Calculated properties

We ran SCAN on zinc-blende zirconium carbide and found that its calculated direct band gap is 0.753 eV.
When a sheet of W2MoS3Se3 (+1% biaxial strain in its plane) is calculated with GGA-PBEsol, the calculated direct band gap is 1.534 eV.
When InGaN$_{2}$ [Pmc2$_{1}$, no. 26] (+1.5% uniaxial deformation along [010], cell otherwise fixed) is calculated with HSE06@PBE, the calculated direct band gap is 1.479 eV. As measured, In0.5Ga0.5N (alloy, wurtzite, P63mc) has a band gap of 1.75 eV (film, 295 K, optical absorption).
We ran r²SCAN on Sc$_{2}$GaAlO$_{6}$ [Cm, no. 8] and found that its calculated direct band gap is 4.594 eV.
When InGaSe$_{2}$ [R3m, no. 160] is calculated with PBE0@PBE (remark: doubtful: the step to a band edge, which was taken from another method's bands, may not hold here), the calculated direct band gap is 1.577 eV.
We ran PBE0@PBE on WMoS3Se [P3m1] (at 3 GPa) and found that its calculated direct band gap is 3.038 eV.
We ran RPBE on a two-dimensional (2D) nanosheet of gallium selenide and found that its calculated direct band gap is 2.171 eV.
When As$_{4}$S$_{3}$Se$_{3}$ [Cm, no. 8] (-2.25% equibiaxial strain in (100)) is calculated with DFT-LDA, the calculated direct band gap is 0.615 eV.
When Hf$_{3}$ZrO$_{8}$ [Pmm2, no. 25] (pressure: 6 GPa) is calculated with GGA-PBE, the calculated direct band gap is 4.568 eV.
We ran GW (G₀W₀@PBE) on SrSc2SnO6 [R32] (at 8 GPa) and found that its calculated direct band gap is 2.487 eV.
When AlB3N4 [P-6m2] (at 4 GPa) is calculated with PBE0, the calculated direct band gap is 5.718 eV.
When Bi$_{2}$Te$_{2}$S [R-3m, no. 166] is calculated with HSEsol, the calculated direct band gap is 0.386 eV. Measurements on it find a band gap of 0.22 eV (polycrystal, from the Seebeck coefficient against temperature).
When γ-stannous fluoride (+2% biaxial strain in (001), no Poisson relaxation) is calculated with PBE0@PBE, the calculated direct band gap is 5.608 eV.
We ran HSE06+D3(BJ) on KScZr$_{2}$O$_{6}$ [Amm2, no. 38] and found that its calculated direct band gap is 5.572 eV.
We ran r²SCAN on YScAl2N4 [P2/m] (-1.5% biaxial strain in the (001) plane) and found that its calculated direct band gap is 0.948 eV.
We ran vdW-DF2 on Al$_{3}$P$_{2}$As [I-4m2, no. 119] (cell parameters taken from Ga$_{3}$P$_{2}$As) and found that its calculated direct band gap is 2.107 eV.
We ran r²SCAN on Cd$_{4}$CF$_{4}$ [I4/mmm, no. 139] and found that its calculated direct band gap is 2.145 eV.
We ran PBE0 on GaAl$_{3}$P$_{2}$Sb$_{2}$ [P-4m2, no. 115] and found that its calculated direct band gap is 2.199 eV.
When Na$_{2}$Hf$_{3}$Cl$_{8}$ [R3m, no. 160] is calculated with GGA-PBEsol, the calculated direct band gap is 0.436 eV.
We ran PBE+D3(BJ) on SnSSe [C2/m, no. 12] and found that its calculated direct band gap is 1.020 eV.
We ran GGA-PBE on Li$_{2}$Zn$_{2}$PAs [R3m, no. 160] (+2.4% equibiaxial strain in (0001)) and found that its calculated direct band gap is 0.726 eV.
We ran HSE on ilmenite-type manganese metagermanate [R-3, no. 148] (pressure: 20 GPa) and found that its calculated direct band gap is 4.003 eV and its maximum site-projected spin moment is 4.525 μB. In the lab, MnGeO3 (R-3) shows an ordered moment of 4.6 μB (for Mn, at 4.2 K, by neutron diffraction, on a powder).
We ran GGA-PBE on thallium chloride [Fm-3m, no. 225] and found that its calculated direct band gap is 2.551 eV. When TlCl (CsCl structure, Pm-3m) is measured, the smallest direct gap is 3.41 eV (4.2 K, X6+ to X6-).
When cubic strontium titanate (+0.75% equibiaxial strain in (001)) is calculated with AM05, the calculated direct band gap is 2.193 eV. When unstrained SrTiO3 (cubic perovskite, Pm-3m) is measured, the smallest direct gap is 3.75 eV (Γ-Γ).
We ran HSE on HfZrSnSe$_{6}$ [P3m1, no. 156] and found that its calculated direct band gap is 1.624 eV.
We ran optB86b-vdW on LiScS$_{2}$ [P3m1, no. 156] (+1% equibiaxial strain in (0001)) and found that its calculated direct band gap is 1.586 eV.
When InGa3Se3S [P3m1] (+1.5% shear strain between [11-20] and [0001]) is calculated with PBE0@PBE, the calculated direct band gap is 1.958 eV.
When hafnium germanate [P-4m2, no. 115] is calculated with GW (G₀W₀@LDA), the calculated direct band gap is 2.409 eV.
We ran GW (G₀W₀@PBE) on Ga$_{3}$AlP$_{3}$As [Cm, no. 8] (+3% uniaxial deformation along [010], cell otherwise fixed) and found that its calculated direct band gap is 2.066 eV.
We ran HSE06@PBE on LiCa4GaAs4 [Cm] (+1.6% uniaxial strain along [001]) and found that its calculated direct band gap is 0.814 eV.
We ran HSE06@PBE on GaAl$_{2}$AsSb$_{2}$ [Imm2, no. 44] (pressure: 6 GPa) and found that its calculated direct band gap is 1.508 eV.
We ran r2SCANh on ScAlN$_{2}$ [P4/mmm, no. 123] (+1% equibiaxial strain in (110)) and found that its calculated direct band gap is 1.844 eV.